At the r²SCAN level, RbPbVO4 [P21/m] shows a computed electronic band gap of 3.74 eV.
According to HSE, NaCuNiF6 [R3] has a computed electronic band gap of 2.31 eV.
At the HSE level, CsAg2Br3 [Cmcm] shows a computed electronic band gap of 3.31 eV.
At the r²SCAN level, BP [P63/mmc] shows a computed electronic band gap of 1.01 eV. In experiments on BP (zinc blende, F-43m), the band gap is 2.0 eV.
At the r²SCAN level, MoSiAs [P4/nmm] shows a computed electronic band gap of 0.00 eV.
According to HSE, MgZrN2 [I4_1/amd] has a computed electronic band gap of 1.60 eV.
According to r²SCAN, Ni3PtN [Pm-3m] has a computed electronic band gap of 0.00 eV.
At the GW (G₀W₀@r2SCAN) level, ordered Ba0.45Sr0.55O [P4/mmm] (start: r²SCAN) shows a computed electronic band gap of 3.67 eV.
According to an optimally tuned hybrid, Li3VO4 [Pmn2_1] has a computed electronic band gap of 6.96 eV. Experiment gives it an optical gap of 3.87 eV (single crystal, UV-visible transmission edge).
According to r²SCAN, MnAs2 [I2_12_12_1] has a computed electronic band gap of 0.63 eV.
At the HSE level, Ba3Tc2O7 [I4/mmm] shows a computed electronic band gap of 2.84 eV.
At the HSE level, RbAuC2 [P4/mmm] shows a computed electronic band gap of 2.97 eV.
According to HSE06 with spin-orbit coupling, Li3ZnInGe2 [R3m] has a computed electronic band gap of 0.14 eV.
At the HSE level, PbV2O6 [Pnma] shows a computed electronic band gap of 3.37 eV. In experiments on it, the band gap is 2.6 eV.
According to HSE, Sr2NiPoO6 [Fm-3m] has a computed electronic band gap of 1.14 eV.
According to GW (G₀W₀@r2SCAN), Lu2O2S [P6_3/mmc] has a computed electronic band gap of 4.61 eV. Experimentally, Lu2O2S (P-3m1) has an optical gap of 4.48 eV (at an unstated temperature, by diffuse reflectance, on a powder).
According to GGA-PBE, MnHg [Pnma] has a computed electronic band gap of 0.00 eV. In experiments on MnHg (Pm-3m), the band gap is 0 eV (metallic, no gap).
At the HSE level, ZrSiS [P4/nmm] shows a computed electronic band gap of 0.00 eV. Experimentally, ZrSiS (P4/nmm) has a band gap of 0 eV (tetragonal layered, metallic, no gap).
According to HSE, TlCaCl3 [Pm-3m] has a computed electronic band gap of 5.18 eV.
At the r2SCAN+rVV10 level, Ra2PbSn2S5 [P-1] shows a computed electronic band gap of 1.59 eV.
According to r2SCAN+U, Fe2V3O8 [Cm] has a computed electronic band gap of 0.47 eV.
According to HSEsol, K2TiP2 [Ibam] has a computed electronic band gap of 1.03 eV.
At the G0W0 with spin-orbit coupling level, SrBiO2Cl [P2_1/m] shows a computed electronic band gap of 5.16 eV. In the lab, SrBiO2Cl (Cmcm) shows a band gap of 3.5 eV (powder).
At the r²SCAN level, K3TaSe6 [C2] (ISPIN = 1) shows a computed electronic band gap of 1.27 eV.
At the HSE level, wurtz-stannite Li2CdSiS4 shows a computed electronic band gap of 3.85 eV. When it is measured, the band gap is 3.76 eV (orthorhombic).
At the HSE level, Ac2ZrO4I2 [I4/mmm] shows a computed electronic band gap of 3.78 eV.
At the HSEsol level, AgBiSn2Se4 [Cm] shows a computed electronic band gap of 0.41 eV.
According to HSE, RbAgHgTe2 [Pnma] has a computed electronic band gap of 0.62 eV.
At the r2SCAN+rVV10 level, Tl3La2Cl15 [R32] shows a computed electronic band gap of 2.58 eV.
At the r²SCAN level, Ba2Zn(BO3)2 [R-3m] shows a computed electronic band gap of 4.49 eV.
According to r²SCAN, LiPtZn2 [Fm-3m] has a computed electronic band gap of 0.00 eV.
At the r2SCAN+rVV10 level, ordered CuBr0.5Cl0.5 [P4/nmm] shows a computed electronic band gap of 1.24 eV.